Compound; Symmetry; System; Theory; Calculated band gap [eV]; observed
C16H28N2O2Hg; C2; -; HSE06+D3; 3.79; -
SnIn₂PbO₆; R3̄, No. 148; at p = 6 GPa; HSE; 2.98; -
β-Li3TaO4; C2/c; -1% uniaxial strain along [100]; HSE; 6.24; unstrained Li3TaO4 (C2/c): smallest direct gap 4.85 eV (diffuse reflectance)
AlInS₂Se; Cmc2₁, No. 36; (010) biaxial strain, ε = +1.5%; DD-r2SCANH; 2.87; -
IrLi₂AgH₆; P3̄m1, No. 164; (0001) biaxial strain, ε = +0.5%; HSEsol; 2.96; -
GaFe₂La; P6₃/mmc, No. 194; lattice fixed to that of LaFe₂Si; optPBE-vdW; 0.00; -
Hg₂Zn₂SSe₃; P4̄2₁m, No. 113; -; B3PW91; 1.23; -
ZnTe; P6₄22, No. 181; at p = 8 GPa; GGA-PBEsol; 0.73; ZnTe (F-43m) at ambient pressure: band gap 2.26 eV